Crystal & Space group & System & Theory & Remark & Result & experiment \\
\hline
CdZn3Se4 & P-43m & - & HSEsol & - & theoretical E$_{g}$^dir 2.04 eV; theoretical band gap including spin-orbit coupling 1.90 eV; volumetric mass density 5.48 g/cc; E$_{hull}$ (compound itself excluded from the hull) 12 meV atom⁻¹ & CdZn3Se4 (alloy, F-43m): band gap = 2.46 eV (film, 15 K, photoluminescence) \\
MnOsGe & C2/m, monoclinic & - & r²SCAN & - & formation enthalpy -0.04 eV per atom & - \\
gamma-Cu$_{2}$V$_{2}$O$_{7}$ & - & temperature: 300, grain: 50, mass of: V, mass: 180.9 & Boltzmann equation in r2SCAN+U, with V's mass set to 180.9 & - & mean relative phonon linewidth at 300 K (BTE, r2SCAN+U, one element's mass changed) 3.19 %; off-diagonal fraction of the phonon thermal conductivity at 300 K in an r2SCAN+U BTE calculation with the mass of one atomic species changed 18.15 %; four-phonon scattering fraction for heat-carrying phonons at 300 K (BTE, r2SCAN+U, one element's mass changed) 16.4 %; phonon mean free path at 50% cumulative lattice thermal conductivity at 300 K (BTE, r2SCAN+U, one element's mass changed) 24.7 nm & - \\
LiSr$_{3}$Tl & Cmcm, orthorhombic & - & r²SCAN & the magnetic order is undecided & maximum magnetic moment on an individual atom 0.10 Bohr magnetons; μ_0M_s 0.00 T; abs((N_↑ − N_↓)/(N_↑ + N_↓)) at E$_{F}$ 18 %; energy gain of the FM state over the most stable alternative spin configuration 1 meV per magnetic atom & - \\
MgFeO(BO3) & Pnma & - & r2SCAN+U & - & frequency of the lowest-lying optical mode 101 1/cm & - \\
Gd$_{2}$MoO$_{6}$ & C2/c, monoclinic & - & r2SCAN+U & - & theoretical E$_{P}$ at the smallest direct gap 0.00 eV; theoretical blueshift of the optical absorption onset from the electronic band gap 0.48 eV; birefringence value (Δn) at λ = 589 nm 0.133; refractive index n (λ = 589 nm) 2.37 & - \\
Ni3Sn-type LaAl$_{3}$ & - & - & r²SCAN & - & G 43 GPa; Young's modulus (Y) 105 GPa & - \\
HgSnAs$_{2}$ & I$\bar{4}$2d, tetragonal & - & r²SCAN & - & volumetric mass density 6.83 g/cc; E$_{hull}$ (compound itself excluded from the hull) -9 meV atom⁻¹; E$_{coh}$ 2.40 eV per atom; D(E$_{F}$) 0.01 per eV per atom & - \\
Zr$_{3}$Ir & I$\bar{4}$2m, tetragonal & - & r²SCAN & - & formation enthalpy -0.57 eV per atom & - \\
chalcopyrite MgSnAs$_{2}$ & I$\bar{4}$2d, tetragonal & - & HSE06 with spin-orbit coupling where it matters, averaged at 300 K, over all directions & - & average hole effective mass (HSE06) 0.49 m_0 & - \\
hexagonal Co$_{2}$Ge & - & - & r2SCAN, for the best-conducting or the mean polarisation & above a zero of ε1 at 0.63 eV that is too damped to count & lowest plasmon energy ħω_p (highest-conductivity or averaged polarization) 20.73 eV & - \\
Ca2CoTaO6 & P21/c & temperature: 300 & Boltzmann equation in r2SCAN+U & - & r2SCAN+U direction-averaged lattice thermal conductivity κ$_{L}$ at 300 K 7.56 W/m-K; lowest directional κ$_{L}$ at 300 K (r2SCAN+U, phonon BTE) 7.33 W/m-K; lattice thermal conductivity anisotropy κ$_{max}$/κ$_{min}$ at 300 K (r2SCAN+U, BTE) 1.09; r2SCAN+U average phonon linewidth-to-frequency ratio at 300 K 1.6 %; relative contribution of phonon coherences to the lattice thermal conductivity at 300 K (BTE, r2SCAN+U) 6.50 % & - \\
(131) W$_{2}$Si surface & Fddd, orthorhombic & - & r2SCAN+rVV10 & - & E$_{surf}$ 3.24 J/m2 & - \\
HoFe2Si2 & I4/mmm & - & r2SCAN, for the best-conducting or the mean polarisation & above a zero of ε1 at 1.92 eV that is too damped to count & lowest plasmon energy ħω_p (highest-conductivity or averaged polarization) 17.13 eV & - \\
Y$_{6}$IrO$_{12}$ & R$\bar{3}$, rhombohedral & - & Boltzmann equation in r2SCAN & without scattering by spins & anisotropy factor κ$_{lat}$(max)/κ$_{lat}$(min) at T = 300 K from the BTE with the r2SCAN meta-GGA 1.26; lattice thermal conductivity along the least conductive direction at 300 K (BTE, r2SCAN) 5.06 W/m-K; mean phonon thermal conductivity at 300 K calculated with the r2SCAN functional 5.49 W/m-K & - \\
Ba$_{2}$Hf$_{7}$O$_{16}$ & R$\bar{3}$, rhombohedral & - & PBE0 & - & ε$_{s}$ 18.6 & - \\
Sr$_{4}$Cd$_{3}$Si$_{5}$ & P$\bar{6}$m2, hexagonal & - & r²SCAN & - & volumetric mass density 4.41 g/cc; E$_{hull}$ (compound itself excluded from the hull) 53 meV atom⁻¹; E$_{coh}$ 3.20 eV per atom; D(E$_{F}$) 0.23 per eV per atom & - \\
SrIrSnH$_{2}$ & P6$_{3}$/mmc, hexagonal & - & r²SCAN & - & formation enthalpy -0.58 eV per atom & - \\
(10$\bar{1}$4) Ga$_{3}$Se surface & R$\bar{3}$m, rhombohedral & - & r2SCAN+rVV10 & - & electron work function 4.28 eV & - \\
La5AlSi2O13 & Pm & - & r²SCAN & - & mean atomic volume 14.2 Å³ per atom & - \\
AgSn4Se8 & R-3m & - & r2SCAN+rVV10 & - & mean atomic volume 25.9 Å³ per atom & - \\
(10$\bar{2}$) Ag$_{3}$Au$_{2}$ surface & P$\bar{1}$, triclinic & - & r²SCAN & - & electron work function 4.67 eV & - \\
MgGaH$_{5}$ & Pnma, orthorhombic & - & r2SCAN+rVV10 & - & mean atomic volume 11.6 Å³ per atom & - \\
ZrMo$_{2}$Al$_{4}$ & I4/mmm, tetragonal & - & anisotropic Eliashberg theory in r2SCAN & - & anisotropic Eliashberg T$_{c}$ (r2SCAN, with any spin-orbit correction) 0.0 K & - \\
Sc3SiSe2 & C2/c & - & r²SCAN & - & λ$_{ep}$⟨(ħω)²⟩ in r²SCAN, including any correction for spin–orbit coupling 147 meV²; ω$_{log}$ 22.9 meV & - \\
La$_{3}$BiO$_{6}$ & Ia$\bar{3}$, cubic & - & HSE06 & - & theoretical E$_{g}$^dir 3.65 eV & - \\
Mg$_{2}$VSbO$_{6}$ & R3, rhombohedral & - & r2SCAN+U & - & total magnetic moment per atom 0.00 Bohr magnetons per atom & - \\
Tl$_{6}$WO$_{12}$ & R$\bar{3}$, rhombohedral & - & r²SCAN & - & mean atomic volume 13.6 Å³ per atom & - \\
FePt$_{4}$ & I4/m, tetragonal & - & r²SCAN & - & compression modulus 247 GPa & - \\
fergusonite LuNbO4 & C2/c & - & HSE06 & - & theoretical E$_{g}$^dir 5.32 eV; theoretical band gap including spin-orbit coupling 5.23 eV & - \\
orthorhombic perovskite NdScO$_{3}$ & - & - & Boltzmann equation in r2SCAN & - & fraction of the phonon thermal conductivity carried by interband tunneling at 300 K (r2SCAN BTE) 7.93 %; anisotropy factor κ$_{lat}$(max)/κ$_{lat}$(min) at T = 300 K from the BTE with the r2SCAN meta-GGA 1.13; lattice thermal conductivity along the least conductive direction at 300 K (BTE, r2SCAN) 4.96 W/m-K; mean phonon Γ/ω at 300 K (r2SCAN BTE) 2.45 %; mean phonon thermal conductivity at 300 K calculated with the r2SCAN functional 5.21 W/m-K & - \\
LaAu$_{2}$Zn$_{3}$ & P6/mmm, hexagonal & - & r²SCAN & - & formation enthalpy -0.54 eV per atom & - \\